{"compound": "metallic silver", "space_group": "Amm2, orthorhombic", "method": "r2SCAN+rVV10", "D_calc [g/cm^3]": 9.53, "E_hull (compound itself excluded from the hull) [meV/atom]": 80, "cohesion energy [eV atom⁻¹]": 3.09, "density of states at the Fermi energy [per eV per atom]": 0.29, "lab value": "Ag (Fm-3m): cohesive energy = 284.9 kJ/mol; Ag (phase not stated): density = 10.5 g/cm³ (293 K, cubic)"}
{"compound": "epsilon-Fe2N-type tungsten hemicarbide", "system": "(10-11) surface plane", "method": "r2SCAN", "specific surface energy [J/m^2]": 2.94}
{"compound": "Pb2La15Ga2Al13O48", "space_group": "R3", "system": "(01-12) surface", "method": "r2SCAN", "remark": "may be polar", "specific surface energy [J/m^2]": 1.55}
{"compound": "Ti6Ru6OsAl", "space_group": "R-3m, rhombohedral", "system": "(10-10) surface plane", "method": "r2SCAN", "work function Φ [eV]": 3.86}
{"compound": "PdRhTe2", "space_group": "P-3m1, trigonal", "method": "r2SCAN", "ΔEf [eV atom⁻¹]": -0.36}
{"compound": "Ca4MgSn5F30", "space_group": "P-1", "method": "r2SCAN, averaged at 300 K, over all directions", "mean hole effective mass mh* [mₑ]": 35.97}
{"compound": "Er3Zn4Si4", "space_group": "P-6m2, hexagonal", "method": "r2SCAN", "mean atomic volume [Å³/atom]": 18.7}
{"compound": "Ac4Be3O9", "space_group": "P21, monoclinic", "method": "r2SCAN", "EST(h⁺) [eV]": 0.90, "energy of the self-trapped hole level above the valence band maximum [eV]": 2.41, "depth of the small hole polaron state localised on oxygen [eV]": 2.41}
{"compound": "BeZnAsI", "space_group": "P3m1, trigonal", "method": "r2SCAN+rVV10", "bulk elastic modulus [GPa]": 34}
{"compound": "Cs", "space_group": "Im-3m", "method": "r2SCAN+rVV10", "mean atomic volume [Å³/atom]": 117.1, "lab value": "volume = 111.66 Å³/atom (78 K, diffraction)"}
{"compound": "BaZnIn6", "space_group": "P4/mmm, tetragonal", "system": "(100) surface plane", "method": "r2SCAN", "specific surface energy [J/m^2]": 0.53}
{"compound": "Li13Zn11N12", "space_group": "P1, triclinic", "system": "(011) surface plane", "method": "r2SCAN", "specific surface energy [J/m^2]": 0.86}
{"compound": "Si2As2H7", "space_group": "P-1, triclinic", "method": "DD-RSH-CAM with spin-orbit coupling", "calculated E_gap [eV]": 4.54}
{"compound": "AgIn(CO3)2", "space_group": "P63/m, hexagonal", "method": "G₀W₀@r2SCAN (with r2SCAN's spin-orbit coupling added)", "calculated minimum direct band gap (G0W0+SOC) [eV]": 5.24, "calculated minimum direct gap minus fundamental gap from G0W0 with spin-orbit coupling [eV]": 0.12}
{"compound": "AgNiAlBr6", "space_group": "R3", "method": "r2SCAN", "remark": "the magnetic order is undecided", "net magnetization [μB per atom]": 0.22}
{"compound": "Ga2Si4O11", "space_group": "P1", "system": "no spin", "method": "r2SCAN+U", "mean atomic volume [Å³/atom]": 13.5}